Sc<sub>2</sub>Ti<sub>2</sub>O<sub>7</sub> (C2/m) | evGW0 | computed band-gap energy: 6.54 eV
Ti<sub>4</sub>NiBi<sub>2</sub> (I4/mcm) | r2SCAN meta-GGA | second-largest principal plasma energy ħω_p as a fraction of the largest: 1 | flat-surface solar absorptance: 45 % | luminous transmittance in daylight (200 nm film): 0.00 % | plasmonic quality factor −ε<sub>1</sub>/ε<sub>2</sub> at 555 nm: 0.00 | 555 nm reflectivity: 51 % | absolute reflectance anisotropy between polarizations at 555 nm: 2 points
SrNiGe (Pnma) | r2SCAN meta-GGA | formation energy: -0.55 eV per atom
WGeAs (C2/m) | r2SCAN meta-GGA | K<sub>0</sub>: 160 GPa
Pb3GeS4 (I4/mmm) | Meep, on r2SCAN+rVV10 with the gap of HSE06 | extinction ratio of the wire grid at 193 nm: 8.7 dB | wire-grid transmission for the passed polarisation at 193 nm: 25 %
NbW<sub>3</sub> (Fm-3m) | r2SCAN+rVV10 | plasma frequency along the a axis: 7.08 eV | plasma frequency along the b axis: 7.08 eV | plasma frequency ω<sub>p</sub> along c: 7.08 eV | ω<sub>p</sub> (maximum over directions): 7.08 eV
ScGaO<sub>3</sub> (C2/m), temperature: 300 | Boltzmann equation in the hybrid HSE06 | average lattice thermal conductivity at room temperature (HSE06): 22.47 W/(m K) | LTC in the most thermally resistive direction at room temperature from the phonon Boltzmann equation at the HSE06 level: 15.54 W/(m K) | κ<sub>L</sub>,max/κ<sub>L</sub>,min at room temperature (HSE06, BTE): 2.13 | average phonon linewidth-to-frequency ratio at room temperature from the Boltzmann transport equation with HSE06: 1.01 % | fractional contribution of the wave-like channel to κ<sub>ph</sub> at room temperature (BTE, HSE06 force constants): 1.38 %
CaCoSi2O6 (C2/c) | r2SCAN+U (remark: without LO-TO splitting) | highest phonon wavenumber at q = 0 (without LO–TO splitting): 1049 cm⁻¹
GaTa<sub>4</sub>Te<sub>6</sub>Se<sub>2</sub> (Imm2) | HSE06 hybrid DFT | computed smallest direct band-gap energy E<sub>g</sub>,dir: 0.62 eV
Cd2GeSiP4 (I-4) | phonons at Γ and the response to a field (r2SCAN) | static dielectric constant ε<sub>s</sub> (AMSET input): 12.7 | effective polar-optical-phonon (POP) energy: 38 meV
half-Heusler MgPtSb (F-43m) | r2SCAN meta-GGA | formation energy: -0.79 eV per atom
Ti<sub>5</sub>Re<sub>4</sub>Al (P4/mmm) | the bands' velocities (r2SCAN, with PBEsol's spin-orbit correction) | intraband plasma energy at the r2SCAN level: 4.35 eV
wurtzite-derived Zn<sub>3</sub>MoN<sub>4</sub> | Boltzmann equation in r2SCAN | fraction of the phonon thermal conductivity carried by interband tunneling at room temperature (r2SCAN BTE): 0.83 % | ratio of maximum to minimum directional lattice thermal conductivity at room temperature from the Boltzmann transport equation with the r2SCAN functional: 1.21 | lattice thermal conductivity along the least conductive direction at room temperature (BTE, r2SCAN): 28.99 W/(m K) | mean relative phonon linewidth at room temperature (BTE, r2SCAN): 1.08 % | lattice thermal conductivity (κ<sub>xx</sub> + κ<sub>yy</sub> + κ<sub>zz</sub>)/3 at room temperature in r2SCAN: 31.49 W/(m K)
Ca3MnO4 (R-3m) | r2SCAN meta-GGA | shear modulus G: 68 GPa | Young's modulus E: 173 GPa
Sc2TeSe2 (Fddd) | r2SCAN+rVV10 | magnetic moment per atom: 0.00 μB per atom
B1 indium arsenide, (210) surface | r2SCAN meta-GGA | electron work function: 4.59 eV; vs experimental value: InAs (F-43m): work function = 4.55 eV (300 K, photoelectric emission)
Cd<sub>2</sub>AsI (Pna2<sub>1</sub>) | r2SCAN meta-GGA | magnetic moment per atom: 0.00 μB per atom
BiCu3S3 (P212121) | r2SCAN+rVV10 | shear modulus G: 18 GPa | Young's modulus E: 47 GPa
Bi<sub>2</sub>OS<sub>2</sub> (P4/nmm) | derived from AMSET without the carriers' screening of phonons (r2SCAN's bands fitted to HSE06's, with spin-orbit coupling), and from the phonons' Boltzmann equation (r2SCAN+rVV10) | dimensionless figure of merit at 600 K, optimised over electron concentration, with the phonon thermal conductivity scaled from 300 K: 0.53
Ta<sub>11</sub>W<sub>5</sub> (Pm) | r2SCAN meta-GGA | K<sub>0</sub>: 232 GPa
MnFeCo<sub>2</sub> (P4/mmm), (111) surface | r2SCAN meta-GGA | specific surface energy: 2.64 J/m2
ordered LiTa<sub>0.75</sub>Nb<sub>0.25</sub>O<sub>3</sub> (R3) | HSE06 hybrid DFT | computed band-gap energy: 5.21 eV; vs experimental value: LiTa0.75Nb0.25O3 (alloy, R3c): band gap = 4.18 eV (diffuse reflectance)
Ni<sub>15</sub>Zn<sub>4</sub>Sb (P4/mmm) | r2SCAN meta-GGA | V/N: 11.3 A^3/atom
Ba<sub>2</sub>YAg<sub>5</sub>Se<sub>6</sub> (C2/m) | a photodiode's simulation (drift-diffusion, with HSE06's gap and AMSET on r2SCAN's bands) | photodiode f<sub>3dB</sub>: 1.28 GHz | product of 3 dB bandwidth and QE: 1.28 GHz | saturation photocurrent per unit area: 111.5 A/cm² | QE at 355 nm: 100 %